Simulation summary

RPBE predicts that a (111) film of Co (about 8 Å thick, with Au for the outermost Co) has a density of states within about 0.2 eV of the Fermi level of 0.406 states/eV per atom, a spin polarisation near the Fermi level of -38.94 % and a largest spin moment on one atom of 1.665 μB.
GGA-PBE gives a neutral O vacancy (next to 1 W) in MoWO6 (P4mm) (32-atom cell) a computed widest gap near the Fermi level of 0.292 eV and a computed gap between filled and empty levels of 0.000 eV.
GGA-PBE gives the (100) facet of MoTiSi₂ (Pmn2₁) (7.9 Å thick) a work function of 4.31 eV.
PET-OMAD-S (machine-learned potential) predicts that the neutral V_N defect (site 5 of 5) in Al₃Ga₃N₅P (P3m1) (supercell size: 36 atoms, reference: pure elements) has a formation energy of 3.03 eV.
PBE+D4 gives a sheet of β-GaSe (P63/mmc) (4 layers) an ionization potential of 5.30 eV. Experiment gives GaSe (P-6m2) an ionisation energy of 5.4 eV (ultraviolet photoemission in ultrahigh vacuum).
GGA-PBEsol predicts that AgOsYLu (F4̄3m) has a volume of 19.9 Å³/atom.
GGA-PBEsol gives Al₂AsP (P4̄m2) a volume of 21.7 Å³/atom.
GGA-PBEsol gives Ga₂Al₃In₃As₈ (Pm) (remark: doubtful: it includes the strain energy of another functional's geometry) a formation energy of -0.30 eV/atom.
GGA-PBEsol predicts that Al3InP4 (P-43m) has a density of 3.076 g/cm³, a mean distance to the nearest neighbour of 2.395 Å, a lattice constant a of 5.567 Å, a mean distance from In to its 4 nearest neighbours of 2.514 Å and a mean distance from Al to its 4 nearest neighbours of 2.378 Å.
GGA-PBE gives the (0001) facet of h-BN-type MgO (10.6 Å thick) an electron affinity of 2.20 eV. Experimentally, MgO (Fm-3m) has an electron affinity of 1.2 eV.
GGA-PBE predicts that the (010) facet of ZnBe₃STeSe₂ (Cm) (3.8 Å thick) has a mean distance to the nearest neighbour of 2.152 Å, a distance between the film's outermost nuclei of 3.932 Å and a shortest distance between two atoms of 1.979 Å.
SevenNet-l3i5 (machine-learned potential) gives antiperovskite PbCa₃O (Pm3̄m) a highest zone-centre vibration of the computed cell of 270.4 cm⁻¹.
GGA-PBE predicts that vacancy-ordered double perovskite Cs2TeBr6 (Fm-3m) has a density of 3.992 g/cm³, a mean distance to the nearest neighbour of 3.022 Å, a lattice constant a of 11.32 Å and a mean distance from Cs to its 12 nearest neighbours of 4.005 Å. In the lab, Cs2TeBr6 (Fm-3m) shows a = 10.869 Å (powder, synchrotron X-ray diffraction).
PET-OMAD-S+D3(BJ) (machine-learned potential) predicts that a freestanding sheet of CdI2-type HfSe₂ (2 monolayers) has a cleavage energy of 0.75 J/m2.
r²SCAN gives NiPdGeSi (Pmn2₁) (remark: doubtful) a density of states within about 0.2 eV of the Fermi level of 0.263 states/eV per atom.
GGA-PBE predicts that the (110) facet of NiRuGe₂ (P4/mmm) (8.6 Å thick) has a mean distance to the nearest neighbour of 2.529 Å, a distance between the film's outermost nuclei of 6.755 Å and a shortest distance between two atoms of 2.439 Å.
DFT-LDA gives the (010) surface of SnGeTe2 (Cm) (6.4 Å film) an electron affinity of 4.25 eV.
r²SCAN gives the neutral Nᵢ defect in Al₅Ag₂ (R3̄m) (in the silver-rich limit, using a cell of 28 atoms) (remark: doubtful: it includes the strain energy of another functional's geometry) a formation energy of -0.93 eV.
r²SCAN predicts that GaInCd₃GeO₈ (Cm) has a hole mass (harmonic mean over directions) of 1.210 m_e.
GGA-PBEsol predicts that the (010) facet of CdAs (Pbca) (11.7 Å thick) has an ionization potential of 4.63 eV.
HSE06@PBE gives the Mo_W defect in WK₂O₄ (P1̄) (1 of 4 replaced) a computed widest gap near the Fermi level of 6.233 eV and a computed gap between filled and empty levels of 6.233 eV.
GGA-PBE predicts that Bi₂Li₃Na₃ (P6̄m2) has a lattice constant a of 5.183 Å and a lattice constant c of 9.234 Å.
PBE+D3(BJ) gives a freestanding sheet of MoNbSe₄ (Pmma) (3 monolayers) a mean distance to the nearest neighbour of 2.548 Å, a height between the outermost atoms of 16.04 Å and a mean spacing of the layers of 6.300 Å.
GGA-PBEsol gives TiZrO₄ (C2/m) a volume of 12.8 Å³/atom.
GGA-PBE gives the Cu_Zn defect (site 3 of 4) in Zn₂MgO₃ (P3m1) (with 25% copper) (remark: doubtful) a net spin moment of the cell of 0.358 μB and a largest spin moment on one atom of 0.213 μB.
WC predicts that the (112̄0) facet of Ga₃InC₃ (P6̄m2) (6.9 Å thick) has a density of states within about 0.2 eV of the Fermi level of 0.267 states/eV per atom.
GGA-PBEsol predicts that ZrTi2NbN4 (R3m) has a computed band gap of 0.00 eV.
GGA-PBEsol predicts that the Cu_Si defect (next to 3 Co, 6 Si and 1 Ti) in NiCoTiSi₆ (P3m1) (1 of 24 replaced) (remark: doubtful: it includes the strain energy of another functional's geometry) has a substitution energy of 1.02 eV.
GGA-PBE gives the (010) facet of sinoite (Si₂N₂O) (8.3 Å thick) a computed smallest direct gap of 3.010 eV.
vdW-DF gives the (010) facet of AlInSc₃N₅ (Imm2) (6.7 Å thick) an ionization potential of 3.93 eV.
GGA-PBEsol gives HgCdSTe (R3m) (remark: without LO-TO splitting) a highest zone-center phonon of 259 cm-1.
GGA-PBE predicts that the (101̄0) facet of InSc₂N₃ (P3̄m1) (14.0 Å thick) has an ionization potential of 3.42 eV.